Simulation summary

We ran HSE12s on the C₃Hf₂Mo₂ (110) surface (C2/m, #12) (t_film = 9.0 Å) (remark: doubtful: it includes the strain energy of another functional's geometry) and found that its surface energy is 2.98 J/m2.
We ran PBEsol on the (100) surface of BaZn2Sb2 (P4/nmm) (10.1 Å film) and found that its work function is 3.69 eV.
We ran HSE06 on the neutral Ir_{Pt} defect (next to 2 Ir and 10 Pt) in IrPt₇ (Fm3̄m, #225) (32-atom supercell) and found that its density of states within about 0.4 eV of the Fermi level is 1.155 states/eV per atom.
We ran r2SCAN-L on Mg4ZnSSe4 (P1) (remark: doubtful: it includes the strain energy of another functional's geometry) and found that its formation energy is -1.30 eV/atom.
When the (101) surface of W5Ir4Ni (P4/mmm) (10.8 Å film) is calculated with HSE06, the work function is 4.46 eV.
We ran PBEsol on Tl substituting for Sn in SnGe7 (C2/m) (1 in 4) and found that its density of states within about 0.4 eV of the Fermi level is 0.137 states/eV per atom.
We ran LDA on the neutral V_{Se} defect (site 1 of 4) in ordered Cd₀.₅Zn₀.₅S₀.₅Se₀.₅ (P3m1, #156) (supercell size: 48 atoms, reference: pure elements) (remark: doubtful: it includes the strain energy of another functional's geometry) and found that its formation energy is 2.52 eV.
We ran PBEsol on the Ba_{Sr} defect (site 2 of 2) in O₉RuSr₃Ti₂ (P3̄m1, #164) (1 out of 6) and found that its substitution energy is 0.17 eV.
When the (010) surface of Ga3AlSeTe5 (Cm) (8.3 Å film) is calculated with LDA, the electron affinity is 4.15 eV.
When the Ag₂F₅H₂ (100) surface (Immm, #71) (t_film = 3.5 Å) is calculated with r2SCAN, the surface energy is 0.31 J/m2.
We ran r2SCAN+SOC on the GeInLa₂ (110) surface (Amm2, #38) (t_film = 9.4 Å) and found that its calculated band gap is 0.00 eV.
We ran r2SCAN on Fr₂H₂Pt (I4/mmm, #139) (remark: doubtful) and found that its hole mass (harmonic mean over directions) is 1.237 m_e.
When SrYAgSSe2 (Cmcm) is calculated with PET-OMat-S (machine-learned potential), the volume is 24.8 Å³/atom.
We ran PET-MAD-S 1.6 (machine-learned potential) on ordered RbBe₄As₂.₅P₀.₅ (P2/m, #10) and found that its formation energy is -0.31 eV/atom.
We ran SevenNet-0 (machine-learned potential) on the neutral V_{O} defect in PbFCl-type cerium oxychloride (supercell size: 24 atoms, reference: pure elements) and found that its formation energy is 6.72 eV.
We ran HSE06 on Zr2SeS (Imma) (remark: doubtful: it includes the strain energy of another functional's geometry) and found that its formation energy is -1.48 eV/atom.
We ran PET-MAD-S 1.6+D3(BJ) (machine-learned potential) on the Li_{Mg} defect in AuCuMgO₄ (Imma, #74) (1 out of 4) (remark: doubtful: it relaxed to a cell whose proportions differ from the given one's by over 8%) and found that its substitution energy is 2.64 eV.
We ran HISS on the Br₆CsMnSc (112̄0) surface (P312, #149) (t_film = 3.4 Å) and found that its calculated band gap is 4.69 eV.
When CaCuTe₃Y (P2₁/m, #11) is calculated with PBEsol, the formation energy is -1.15 eV/atom.
We ran LDA on the Zn_{Ni} defect in Cu₈Ni₄Sr (C2/m, #12) (1 out of 8) and found that its density of states within about 0.4 eV of the Fermi level is 0.557 states/eV per atom.
We ran HSE06 on the Ag₃Se₄Te (110) surface (Pmn2₁, #31) (t_film = 11.0 Å) and found that its calculated band gap is 0.61 eV.
When MgZnPb6S6Se2 (Imm2) is calculated with PBEsol, the formation energy is -0.59 eV/atom.
We ran r2SCAN+rVV10 on AlCr₃ (Pm3̄n, #223) and found that its density of states within about 0.4 eV of the Fermi level is 0.643 states/eV per atom.
When L12 Ir₃Ti (Pm3̄m, #221) is calculated with r2SCAN+rVV10, the volume is 14.2 Å³/atom. Experiment gives Ir3Ti (Pm-3m) a volume of 14.36 Å³/atom (diffraction).